Calculated properties

formula; symmetry; case; functional; result; expt.
tetragonal ordered Ta₀.₅Nb₀.₅Ru; P4/mmm; -; PET-OMAD-S (machine-learned potential); "shear modulus (Hill average) 75.86 GPa; Young's modulus (Hill average) 205.6 GPa; elastic constant C11 376.5 GPa; elastic constant C12 146.9 GPa; elastic constant C13 189.0 GPa; elastic constant C33 325.2 GPa"; -
defect chalcopyrite HgAl2Se4; I-4; -; GGA-PBEsol; "shear modulus (Hill average) 20.21 GPa; Young's modulus (Hill average) 51.21 GPa; elastic constant C11 53.24 GPa; elastic constant C12 23.81 GPa; elastic constant C13 30.67 GPa"; -
tetragonal ordered ZnSe₀.₅S₀.₅; P-4m2; -; GGA-PBEsol; "shear modulus (Hill average) 31.47 GPa; Young's modulus (Hill average) 82.40 GPa; highest zone-centre vibration of the computed cell 301.5 cm⁻¹; energy of mixing from ZnSe and ZnS in the F-43m structure 9.879 meV/atom; Poisson's ratio (Hill average) 0.309; longitudinal speed of sound in a polycrystal 4.858 km/s"; -
trigonal BaMg₂P₂; P-3m1; -; PET-OMAD-S (machine-learned potential); "shear modulus (Hill average) 37.14 GPa; Young's modulus (Hill average) 90.49 GPa; elastic constant C11 98.70 GPa; elastic constant C12 32.05 GPa; elastic constant C13 29.88 GPa; elastic constant C33 100.8 GPa"; -
trigonal C₄MoSi₃; P3m1; -; PET-OMAD-S (machine-learned potential); "shear modulus (Hill average) 114.0 GPa; Young's modulus (Hill average) 290.3 GPa; elastic constant C11 382.9 GPa; elastic constant C12 126.5 GPa; elastic constant C13 108.7 GPa; elastic constant C33 470.6 GPa"; -
3C-SiC; F-43m; at 4 GPa; GGA-PBEsol; "shear modulus (Hill average) 190.4 GPa; Young's modulus (Hill average) 450.7 GPa; elastic constant C11 405.9 GPa; elastic constant C12 153.1 GPa; elastic constant C44 250.6 GPa"; "SiC (cubic, F-43m) at ambient pressure: C11 = 390 GPa, C12 = 142 GPa; SiC (zinc blende (3C, beta), F-43m) at ambient pressure: C44 = 256 GPa (quoted earlier experiment); SiC (β, F-43m) at ambient pressure: shear modulus = 191 GPa, Young's modulus = 400 GPa (ceramic)"
cubic Ba₂ClF₃; Pn-3m; -; DFT-LDA; "shear modulus (Hill average) 6.41 GPa; Young's modulus (Hill average) 18.49 GPa; highest zone-centre vibration of the computed cell 277.2 cm⁻¹; Poisson's ratio (Hill average) 0.443"; -
antifluorite Na₂Se; -; -; GGA-PBEsol; "shear modulus (Hill average) 15.24 GPa; Young's modulus (Hill average) 38.06 GPa; elastic constant C11 45.88 GPa; elastic constant C12 14.96 GPa; elastic constant C44 15.09 GPa"; -
trigonal AsIn₃P₂; P3m1; -; GGA-PBEsol; "shear modulus (Hill average) 30.36 GPa; Young's modulus (Hill average) 78.46 GPa; elastic constant C11 110.1 GPa; elastic constant C12 42.73 GPa; elastic constant C13 35.69 GPa; elastic constant C33 117.3 GPa"; -
tetragonal Al₂As₂GaN; I-4m2; -; GGA-PBEsol; "shear modulus (Hill average) 48.46 GPa; Young's modulus (Hill average) 124.2 GPa; elastic constant C11 177.7 GPa; elastic constant C12 61.92 GPa; elastic constant C13 70.99 GPa; elastic constant C33 108.2 GPa"; -
trigonal HfN₃Zr₂; P-3m1; -; SevenNet-0 (machine-learned potential); "shear modulus (Hill average) 97.66 GPa; Young's modulus (Hill average) 261.2 GPa; elastic constant C11 392.5 GPa; elastic constant C12 195.9 GPa; elastic constant C13 217.0 GPa; elastic constant C33 363.6 GPa"; -
scheelite-type GeO₄Zr; -; -; GGA-PBEsol; "shear modulus (Hill average) 92.11 GPa; Young's modulus (Hill average) 243.0 GPa; elastic constant C11 407.0 GPa; elastic constant C12 174.6 GPa; elastic constant C13 136.8 GPa"; -
cubic IrMoTaW; F-43m; -; MACE-MPA-0 (machine-learned potential); "shear modulus (Hill average) 40.84 GPa; Young's modulus (Hill average) 116.8 GPa; elastic constant C11 290.9 GPa; elastic constant C12 269.9 GPa; elastic constant C44 91.78 GPa; Poisson's ratio (Hill average) 0.430"; -
rock-salt BrNa; -; -; PET-OMAD-S (machine-learned potential); "shear modulus (Hill average) 12.31 GPa; Young's modulus (Hill average) 30.83 GPa; elastic constant C11 44.68 GPa; elastic constant C12 8.74 GPa; elastic constant C44 9.52 GPa; highest zone-centre vibration of the computed cell 149.8 cm⁻¹"; shear modulus = 11.6 GPa, Young's modulus = 29.26 GPa (NaCl structure, polycrystal, 298 K, Voigt-Reuss-Hill average of single-crystal constants, from single-crystal elastic constants), C11 = 39.7 GPa (cubic, single crystal, 300 K), C12 = 10.01 GPa (300 K), C44 = 10 GPa
zinc-blende CdS; -; -; PET-OMAD-S (machine-learned potential); "shear modulus (Hill average) 16.64 GPa; Young's modulus (Hill average) 45.69 GPa; elastic constant C11 72.29 GPa; elastic constant C12 53.92 GPa; elastic constant C44 24.76 GPa; highest zone-centre vibration of the computed cell 279.1 cm⁻¹"; "CdS (P63mc): Young's modulus = 45 GPa; CdS (hexagonal, P63mc): shear modulus = 15 GPa (293 K, polycrystal average from single-crystal data)"
half-Heusler MgNiBi; F-43m; -; PET-OMAD-S (machine-learned potential); "shear modulus (Hill average) 40.69 GPa; Young's modulus (Hill average) 102.7 GPa; elastic constant C11 129.5 GPa; elastic constant C12 42.98 GPa; elastic constant C44 39.06 GPa; Poisson's ratio (Hill average) 0.262"; -
nickeline (NiAs); P63/mmc; at 4 GPa; PET-OMAD-S (machine-learned potential); "shear modulus (Hill average) 45.70 GPa; Young's modulus (Hill average) 125.1 GPa; elastic constant C11 207.3 GPa; elastic constant C12 144.6 GPa; elastic constant C13 123.8 GPa; elastic constant C33 234.9 GPa"; -
α-ClCs; Pm-3m; -; PET-OMAD-S (machine-learned potential); "shear modulus (Hill average) 10.53 GPa; Young's modulus (Hill average) 26.43 GPa; elastic constant C11 36.80 GPa; elastic constant C12 8.63 GPa; elastic constant C44 8.65 GPa; Poisson's ratio (Hill average) 0.256"; shear modulus = 10 GPa (cubic, polycrystal, 293 K), Young's modulus = 25 GPa (cubic, 293 K, polycrystal average from single-crystal data), C11 = 36.44 GPa (single crystal, 298 K), C12 = 8.93 GPa (single crystal, 286 K), C44 = 8.07 GPa, Poisson's ratio = 0.27 (cubic, 293 K, polycrystal average from single-crystal data)
Ta3NbC4; Cmmm; -; SevenNet-l3i5 (machine-learned potential); "shear modulus (Hill average) 158.4 GPa; Young's modulus (Hill average) 407.3 GPa; Poisson's ratio (Hill average) 0.285; longitudinal speed of sound in a polycrystal 6.481 km/s; transverse speed of sound in a polycrystal 3.551 km/s; elastic Debye temperature 525.3 K"; -
tetragonal Au₂Lu; I4/mmm; keeping the ScAu₂ lattice; CHGNet 0.3.0 (machine-learned potential); "shear modulus (Hill average) 22.98 GPa; Young's modulus (Hill average) 65.62 GPa; elastic constant C11 147.9 GPa; elastic constant C12 138.2 GPa; elastic constant C13 147.0 GPa; elastic constant C33 270.4 GPa"; -
rhombohedral BiS₂Tl; R-3m; at 6 gigapascals; PET-OMAD-S (machine-learned potential); "shear modulus (Hill average) 27.43 GPa; Young's modulus (Hill average) 73.16 GPa; elastic constant C11 112.6 GPa; elastic constant C12 43.58 GPa; elastic constant C13 63.89 GPa; elastic constant C33 91.43 GPa"; -
diamond cubic Si; -; -; GGA-PBEsol; "shear modulus (Hill average) 61.61 GPa; Young's modulus (Hill average) 151.7 GPa; energy relative to the lonsdaleite structure -9.21 meV/atom; Poisson's ratio (Hill average) 0.231; Vickers hardness (empirical estimate) 9.304 GPa"; shear modulus = 66.2 GPa, Young's modulus = 160 GPa (300 K, nominal value), Poisson's ratio = 0.22 (diamond, single crystal), Vickers hardness = 12 GPa
ilmenite-type GeMgO₃; -; -; PET-OMAD-S (machine-learned potential); "shear modulus (Hill average) 94.98 GPa; Young's modulus (Hill average) 241.0 GPa; elastic constant C11 347.6 GPa; elastic constant C12 134.4 GPa; elastic constant C13 87.26 GPa; elastic constant C33 272.7 GPa"; -
hexagonal B₂Ti; P6/mmm; keeping the MgB₂ lattice; PET-OMAD-S (machine-learned potential); "shear modulus (Hill average) 182.1 GPa; Young's modulus (Hill average) 398.3 GPa; elastic constant C11 509.6 GPa; elastic constant C12 57.92 GPa; elastic constant C13 21.82 GPa; elastic constant C33 302.7 GPa"; "unstrained B2Ti (P6/mmm): shear modulus = 237 GPa (ceramic), Young's modulus = 550 GPa (ceramic, hot-pressed), C11 = 660 GPa (single crystal, dynamic resonance), C12 = 56.5 GPa (single crystal, 300 K, rectangular parallelepiped resonance); unstrained B2Ti (hexagonal, P6/mmm): C13 = 99 GPa, C33 = 440 GPa (single crystal, 298 K)"